[r2SCAN meta-GGA] AuAg2Zn in I4/mmm: electron-phonon resistivity at 300 K = 5.6 micro-ohm cm
[DFT-LDA] Mn3Ga in Fm-3m: min. optical phonon freq. at Γ (imag. as negative) = 90.12 1/cm
[DFT (PBEsol)] HgBe3STe3 in Amm2: E_form = -0.37 eV atom⁻¹
[N12] K2PtS2 in Cmc21: E_form = -0.84 eV atom⁻¹
[r2SCAN+D3(BJ)] Zr3PtSe8 in P-3m1: min. optical phonon freq. at Γ (imag. as negative) = 17.56 1/cm
[DFT (PBEsol)] Al2Ga2As3Sb in Amm2: polycrystalline P-wave velocity = 4.977 km s⁻¹, v_t (polycrystal) = 2.842 km s⁻¹, elastic Debye temperature θ_D = 324.9 K
[HSE06 hybrid DFT] NaZrPO5 in C2/c: calculated band gap E_g = 5.89 eV
[r2SCAN meta-GGA] ordered In0.5Al0.5Bi in Pmmn: E_form = 0.12 eV atom⁻¹
[HSE12] Pt4Pd3Au5 in Cm: N(E) within ~0.4 eV of E_F = 0.473 states/eV per atom
[rMGGAC] Ba3S2Se in P-3m1: CBM effective mass = 0.43 m_0
[HSE12s+SOC] Na2PtS2 in Immm (remark: without LO-TO splitting): top zone-centre optical mode = 362 1/cm
[MS-PBEl] LaRu2SiAs in I4mm, at 2 GPa: average volume per atom = 17.7 Å³ per atom
[r2SCAN meta-GGA] Hf2Mn3Fe in R-3m, +1% uniaxial strain along [0001] (remark: doubtful): applied uniaxial stress (σ > 0 for tension) = 2.314 GPa
[PET-OMat-S (machine-learned potential)] ordered Ge0.2Si0.8 in Imm2: average volume per atom = 21.0 Å³ per atom
[r2SCAN meta-GGA] LuAl in Pm-3m, -1.6% uniaxial strain along [001]: volumetric mass density = 7.896 g/cm3, avg. NN distance r_NN = 3.022 angstrom, shortest Al nearest-neighbour distance = 3.022 angstrom, largest Al–ligand distance in the first coordination shell = 3.022 angstrom
[r2SCAN+D3(BJ)] skippenite (Bi2Se2Te) in R-3m, at 6 GPa: calculated minimum direct band gap = 0.771 eV; vs experiment: Bi2Se2Te (alloy, R-3m) at ambient pressure: band gap = 0.25 eV (ARPES at 10-80 K)